PBEsol gives ferroelectric LiO<sub>3</sub>Ta a computed smallest direct gap of 3.777 eV. When it is measured, the smallest direct gap is 4.9 eV (298 K).
HSE06@PBE predicts that ordered WS<sub>0.5</sub>Se<sub>1.5</sub> (P2/m) has a computed smallest direct gap of 1.605 eV.
r2SCAN predicts that a (010)-oriented CdHg<sub>2</sub>Te<sub>5</sub>Zn<sub>2</sub> surface (Imm2) (6.7 Å thick film) has a computed smallest direct gap of 1.310 eV.
PBE0 gives a (010)-oriented GeO<sub>4</sub>Ti surface (Cmmm) (16.1 Å thick film) a computed smallest direct gap of 3.419 eV.
vdW-DF-cx gives a (11-20)-oriented ordered Sc<sub>0.5</sub>Al<sub>0.5</sub>N surface (R3m) (9.7 Å thick film) a computed smallest direct gap of 2.154 eV.
revPBE+D3(BJ) gives a two-dimensional crystal of ILaO (P4/nmm) (N = 2 layers) a computed smallest direct gap of 3.364 eV. In experiments on bulk ILaO (P4/nmm), the band gap is 4.82 eV (powder, diffuse reflectance).
LDA gives ordered Hf<sub>0.5</sub>Zr<sub>0.5</sub>O<sub>2</sub> (Cmmm) a computed smallest direct gap of 3.524 eV.
PBE predicts that a (110)-oriented AgCl<sub>2</sub>Na surface (P4/mmm) (11.0 Å thick film) has a computed smallest direct gap of 2.672 eV.
PBEsol predicts that a (11-20)-oriented ordered Si<sub>0.25</sub>Ge<sub>0.75</sub> surface (P3m1) (film thickness: 8.0 Å, termination: H) has a computed smallest direct gap of 1.749 eV.
HSE06@PBE predicts that a (11-20)-oriented Al<sub>2</sub>CO surface (P-6m2) (8.6 Å thick film) has a computed smallest direct gap of 3.578 eV.
HSE06 gives the (100) surface of BaBiO2Cl (Cmcm) (5.8 Å film) a computed smallest direct gap of 3.722 eV. As measured, bulk BaBiO2Cl (Cmcm) has a band gap of 3.71 eV (powder, UV-vis diffuse reflectance).
LDA gives a (11-20)-oriented AsBeK<sub>4</sub>P surface (R3m) (8.5 Å thick film) a computed smallest direct gap of 0.190 eV.
HSE06 predicts that a (110)-oriented chalcopyrite InLiTe<sub>2</sub> surface (4.6 Å thick film) has a computed smallest direct gap of 2.531 eV. When bulk InLiTe2 (tetragonal, I-42d) is measured, the band gap is 1.5 eV (direct).
PBE+D3 predicts that AsGaILi (R3m) has a computed smallest direct gap of 0.669 eV.
PBE+D3(BJ) predicts that a (010)-oriented ordered AlP<sub>0.75</sub>As<sub>0.25</sub> surface (Cm) (3.9 Å thick film) has a computed smallest direct gap of 2.270 eV.
HSE03 predicts that a (11-20)-cut slab of ordered Hg<sub>0.5</sub>Cd<sub>0.5</sub>Se (ca. 9 Å thick) has a computed smallest direct gap of 1.647 eV.